Calculated properties

With DFT-r2SCAN, we obtain for intermetallic MgYSn<sub>2</sub>(100) in I4/mmm, tetragonal (4.5 Å slab) an average nearest-neighbour interatomic distance of 3.134 Å, a film thickness (nucleus to nucleus) of 2.499 Å and a shortest interatomic distance of 3.087 Å. Calculations on the (100) surface of Fe3Ni7 in C2/m (12.4 Å film) with PET-OMat-S (machine-learned potential) yield a surface energy γ of 2.41 J m-2. Calculations on SC16 gallium arsenide(001) in Pa-3, cubic (3.5 Å slab) with WC yield a theoretical lowest direct band-gap energy E<sub>dir</sub> of 1.955 eV. Measurements on bulk GaAs (zincblende, F-43m) find a band gap of 1.42 eV (297 K, earlier measurement quoted from literature). Calculations on the lithium rhodium selenide LiRhSe<sub>2</sub> in P-3m1, trigonal with DFT-PBEsol (remark: without LO-TO splitting) yield an ω<sub>max</sub>(Γ) of 311 cm^-1. With DFT-PBEsol, we obtain for intermetallic YbAu<sub>3</sub> in Pmmn, orthorhombic a volume of 18.9 Å³/atom. In the lab, it shows a volume of 18.70 Å³/atom (diffraction). Calculations on HfTiSe4 in P2/m with rev-vdW-DF2 yield a theoretical band-gap energy of 0.00 eV. With DFT-r2SCAN, we obtain for the (010) surface of Zn2SeTe in Cm (6.2 Å film) an ionization potential (IP) of 5.68 eV. With DFT-HSE06, we obtain for the v<sub>Al</sub><sup>0</sup> defect (site 5 of 6) in alumina in Pm, monoclinic (simulation box of 30 atoms) an average nearest-neighbor outward relaxation at the defect site of 0.188 Å and a maximum host-atom displacement Δr<sub>max</sub> of 0.371 Å.